Computed values

## CoRuCu10 [Cm]
PET-OMat-S (machine-learned potential) results
volume: 12.0 Å³/atom

## 2H-niobium ditelluride
rev-vdW-DF2 results
volume: 27.5 Å³/atom
experiment: NbTe2 (C2/m): volume = 26.20 Å³/atom (diffraction)

## LiCdPSe$_4$ [I-4]
r2SCAN+D3(BJ) results
volume: 26.3 Å³/atom

## In5AsSb4 [Cm]
DFT-r2SCAN results
volume: 33.8 Å³/atom

## Ti5Ni6Al [Immm]
DFT-r2SCAN results
volume: 13.0 Å³/atom

## Co$_3$Si$_2$ [P-3m1]
PET-OMat-S (machine-learned potential) results
volume: 11.6 Å³/atom

## ZrTi$_2$Se$_6$ [C2/m]
rVV10 results
volume: 24.4 Å³/atom

## Co$_5$RhNi$_5$ [P1]
MACE-MPA-0 (machine-learned potential) results
volume: 11.3 Å³/atom

## Ta$_6$FeIr [Pm-3]
DFT-PBEsol results
volume: 16.3 Å³/atom

## K$_2$AgCoH$_6$ [P-3m1]
DFT-r2SCAN results
volume: 13.8 Å³/atom

## Hg$_3$SeTe$_2$ [Cm]
DFT-PBEsol results
volume: 32.7 Å³/atom

## MnSe$_2$O$_5$ [C2/c]
DFT-r2SCAN results
volume: 14.1 Å³/atom
experiment: MnSe2O5 (Pbcn): volume = 14.21 Å³/atom (diffraction)

## Sc$_6$SbSe$_5$ [C2/m]
DFT-PBEsol results
volume: 20.5 Å³/atom

## Y2RhNiAl [Imm2]
DFT-PBEsol results
volume: 18.9 Å³/atom

## SnSO [P213]
DFT (LDA) results
volume: 15.7 Å³/atom

## ThIr$_2$Ge$_2$ [P4/nmm]
DFT-r2SCAN results
volume: 18.4 Å³/atom

## Ba$_2$Zn$_2$GeSn [P-6m2]
PET-MAD-S 1.6 (machine-learned potential) results
volume: 29.5 Å³/atom

## MgLa$_2$Y [C2/m]
MACE-MPA-0 (machine-learned potential) results
volume: 32.5 Å³/atom

## Ca$_3$Bi$_3$As$_2$PSe$_3$ [Cm]
MACE-MPA-0 (machine-learned potential) results
volume: 27.3 Å³/atom

## beta-cristobalite-type germanium dioxide [I-42d]
DFT-r2SCAN results
remark: doubtful: two programs disagree under PBEsol
volume: 16.0 Å³/atom
experiment: GeO2 (P42/mnm): volume = 9.23 Å³/atom (diffraction)

## La$_4$Zr$_3$TiSi$_4$ [I-42m]
DFT-r2SCAN results
volume: 24.5 Å³/atom

## Zr12Mn2CuAu [Cmmm]
DFT-PBEsol results
volume: 19.5 Å³/atom

## Sr2PbSnO [P4/mmm]
SevenNet-l3i5 (machine-learned potential) results
volume: 27.1 Å³/atom

## SrCaNi$_4$F$_{12}$ [C2/m]
TM results
volume: 13.2 Å³/atom